- hydrophilite (CaCl2): optB88-vdW mean atomic volume 27.7 Å^3/atom [observed: volume 28.09 Å³/atom (diffraction)]
- GaAl3In2Sb2As4 (space group C2): PET-OMAD-S+D3(BJ) (machine-learned potential) E_form -0.15 eV/atom
- CuPt-ordered GaAs0.5Sb0.5 (space group R3m): GGA-PBEsol mean atomic volume 25.8 Å^3/atom
- La3Sc (space group P63/mmc): DFT-LDA mean atomic volume 30.2 Å^3/atom
- GaIn2Sb3 (space group P3m1), neutral In vacancy (V_In) (site 2 of 2), 24-site supercell: vdW-DF-C09 N(E) within ~0.4 eV of EF 0.344 states/eV per atom
- fcc Pt: PW91 Poisson's ratio (Voigt–Reuss–Hill average) 0.401, polycrystalline P-wave velocity 3.928 km s⁻¹, speed of sound (shear waves, polycrystal) 1.597 km s⁻¹, Debye temperature from elastic constants 214.8 K [observed: Poisson's ratio 0.39 (298 K, annealed), longitudinal speed of sound 3.96 km/s (polycrystal, 293 K), transverse speed of sound 1.67 km/s (polycrystal, 293 K), Debye temperature 225 K (average value)]
- Cd3ZnS2Te2 (space group Cmm2): r2SCAN meta-GGA unit cell dimension a 8.592 Å, unit-cell parameter b 8.715 Å, length of lattice vector c 6.060 Å
- ordered Si1.5Ge0.5C (space group Cc), (0 1 0) facet, slab thickness = 5.1 Å: HSE06 hybrid DFT electron work function 5.30 eV
- pyrite PdSe2, substitutional Au on the Pd site (Au_Pd), site fraction 1/8: WC N(E) within ~0.4 eV of EF 0.545 states/eV per atom
- Zr5C3Si2 (space group C2/m), substitutional As on the Si site (As_Si), site fraction 1/6: DFT-LDA unit cell dimension a 5.694 Å, unit-cell parameter b 3.289 Å, length of lattice vector c 16.09 Å, ⟨dNN⟩ (dopant site, 6-fold coordination) 2.800 Å, volume change per atom 0.056 %
- Ta3Hf2C5 (space group C2/m), neutral Hf vacancy (V_Hf), relative to the pure elements, supercell of 30 atoms: GGA-PBEsol E_f 6.40 eV
- Ba2FeNbO6 (space group P4/mmm), N substituting for O (next to 2 Nb), 8.33% N: BLYP N(E) within ~0.4 eV of EF 0.215 states/eV per atom, near-EF spin polarization -31.91 %, total spin magnetic moment of the cell 7.356 μ_B, largest atomic spin magnetic moment 2.946 μ_B
- AlNaSSe (space group R3m), (11-20) facet, slab thickness = 12.6 Å: PBE0@PBE ionisation energy 5.88 eV
- ordered W0.5Mo0.5STe (space group P3m1), neutral Mo vacancy (V_Mo), relative to the pure elements, supercell of 24 atoms: rev-vdW-DF2 E_f 3.86 eV
- AlCl3 (space group C2/m), nanosheet, 2 layers thick: PBE0@PBE calculated band gap Eg 7.65 eV
- SnGe5 (space group P3m1), substitutional In on the Sn site (In_Sn), site fraction 1/4: PET-OMat-S (machine-learned potential) substitution energy 0.33 eV
- monoclinic BiVO4 (space group C2/c), Si substituting for Bi, 1 in 4: WC total spin magnetic moment of the cell 1 μ_B, largest atomic spin magnetic moment 0.874 μ_B
- ordered Cs0.5Rb0.5CuO2 (space group Amm2), (0 1 0) facet, slab thickness = 12.7 Å: GGA-PBEsol E_surf 0.21 J/m2
- Al2InSc3N6 (space group P4mm), neutral Al on the In site (Al_In), 48-site supercell: GGA-PBE mean outward relaxation of the nearest neighbours around the defect -0.112 Å, maximum atomic displacement in the host lattice 0.142 Å
- FeMnLaGe2 (space group I-4m2), (1 0 0) facet, slab thickness = 8.2 Å: GGA-PBE average nearest-neighbour interatomic distance 2.498 Å, slab thickness d between the centres of the outermost atoms 6.510 Å, shortest nearest-neighbor distance 2.339 Å
- ordered Ga0.5Al0.5As0.5Sb0.5 (space group R3m): GGA-PBE bulk elastic modulus 55 GPa
- cubic Ag2O (space group Pn-3m), (111) surface, 8.2 Å film: PBE+D3(BJ) CBM depth below vacuum 4.56 eV
- NaLiAg6 (space group C2/m), neutral Ag-on-Na antisite, 32-atom cell, from the pure elements: GGA-PBE E_f -0.02 eV
- RuCoWZr3Si3 (space group Pm): GGA-PBE N(E) within ~0.4 eV of EF 0.502 states/eV per atom, mixing energy relative to Zr3WRu2Si3 and Zr3WCo2Si3 in the Amm2 structure -0.518 meV/atom
- NaLiAsPN4 (space group I-4), S substituting for N, 1 in 16: r2SCAN meta-GGA (remark: doubtful) total spin magnetic moment of the cell 1 μ_B
- Ni2WTi (space group P4/mmm), (1 1 0) facet, slab thickness = 3.7 Å: GGA-PBEsol N(E) within ~0.2 eV of EF 1.162 states/eV per atom, largest atomic spin magnetic moment 0.000 μ_B
- FeCo (space group Pm-3m): GGA-PBE magnetic moment per atom 2.22 Bohr magnetons per atom [observed: saturation moment per atom 2.5 μB (ordered CsCl type, 298 K, atomically ordered, approximate value)]
- NiAl2 (space group P-3m1), (11-20) surface, 11.1 Å film: GGA-PBEsol calculated band gap Eg 0.00 eV
- WMoS2Se2 (space group P-6m2), Fe substituting for Mo, 11.1% Fe: r2SCAN+D3(BJ) calculated gap between the highest occupied and lowest unoccupied levels 0.000 eV
- SnTiS4 (space group P2/m), nanosheet, 2 layers thick: PBE+D3(BJ) energy of cleavage 0.42 J/m2
- beta-MgAgSb, (1 0 0) facet, slab thickness = 11.1 Å: GGA-PBE N(E) within ~0.2 eV of EF 0.164 states/eV per atom
- ordered Sr0.5Ca0.5S0.5Te0.5 (space group R3m), (11-20) facet, slab thickness = 4.4 Å: GGA-PBE CBM depth below vacuum 2.32 eV